Simulation summary

Compound; Symmetry; System; lab value; Theory; Remark; Calculated bandgap energy [eV]
rhombohedral InGaO₃ (indium gallium oxide); No. 148; (0001) surface plane, t_film = 18.8 Å; bulk InGaO3 (β-Ga2O3 type, C2/m): band gap = 3.3 eV (approximate); DFT-PBEsol; -; 1.72
(010) S-phase MgCuAl₂ surface; -; t_film = 13.8 Å; -; PBE+D4; -; 0.00
rhombohedral tungsten disulfide; -; atomically thin sheet, thickness of 3 layers; WS2 (R3m): optical gap = 2.02 eV (film, 1 layer, photoluminescence band centre); r2SCAN+rVV10; -; 1.34
monoclinic ordered WS₁.₅Se₀.₅; No. 8; atomically thin sheet, thickness of 3 layers; -; HSE06@PBE; -; 1.21
ZnGeN2; P21/c; (010) surface, 15.9 Å film; bulk ZnGeN2 (Pna21): band gap = 3.2 eV (powder, diffuse reflectance at room temperature); HSE06@PBE; -; 2.93
(100) orthorhombic Si₂CGe surface; No. 31; t_film = 8.5 Å; -; DFT-PBEsol; -; 0.33
(110) orthorhombic ordered Ge₀.₅Si₀.₅O₂ surface; No. 20; t_film = 15.0 Å; -; vdW-DF-cx; -; 4.26
trigonal GaAl₅N₆ (gallium aluminum nitride); No. 157; (10-10) surface plane, t_film = 4.7 Å; -; HSE06@PBE; -; 3.11
trigonal K₂PdC₂ (potassium palladium carbide); No. 164; (11-20) surface plane, t_film = 5.2 Å; K2PdC2 (P-3m1): optical gap = 2.55 eV (at the absorption edge's inflection point, at an unstated temperature, by diffuse reflectance, on a powder); DFT (LDA); doubtful; 1.67
cubic RuGe (ruthenium germanide); No. 221; (110) surface plane, t_film = 4.2 Å; bulk RuGe (B20 cubic, P213): band gap = 0.15 eV (ceramic, electrical resistivity); DFT (r2SCAN); -; 0.00
Nb3CN2; Amm2; (010) surface, 9.1 Å film; -; DFT-PBEsol; -; 0.00
TaMoCN; P-6m2; -; -; DFT (LDA); -; 0.00
tetragonal ordered LuTa₀.₅Nb₀.₅O₄; No. 119; -; -; HSE06@PBE; -; 6.02
CdHgSSe; P3m1; -; -; HSE03; -; 0.62
monoclinic ordered In₀.₅Ga₀.₅S₀.₅Se₀.₅; No. 8; -; -; PBE0@PBE; -; 2.09
trigonal HfSSe; No. 156; atomically thin sheet, layer number N = 1; -; hybrid DFT (HSE06); -; 1.45
rhombohedral ordered Mg₀.₅Zn₀.₅Si₀.₅Ge₀.₅O₃; No. 146; -; -; DFT-PBEsol; -; 3.58
trigonal magnesium phosphide (Mg₃P₂); No. 164; (11-20) surface plane, t_film = 6.2 Å; bulk Mg3P2 (Ia-3): band gap = 1.6 eV (approximate value); HSE06@PBE; -; 1.33
PbSe; -; (001) film, about 9 Å thick, with Ba for the outermost Pb; -; DFT-PBE; -; 1.31
Zn2SiGeN4; P21; -; -; DFT-PBE; -; 2.23
LaYO3; P3m1; (11-20) surface, 7.6 Å film; -; HSE06@PBE; -; 4.28
hexagonal WSeTe; No. 186; -; -; rVV10; -; 0.77
tetragonal IrCoNiSi₆ (iridium cobalt nickel silicide); No. 107; (100) surface plane, t_film = 5.8 Å; -; DFT (r2SCAN); -; 0.00
InAlPAs; R3m; (11-20) surface, 4.1 Å film; -; hybrid DFT (HSE06); -; 2.66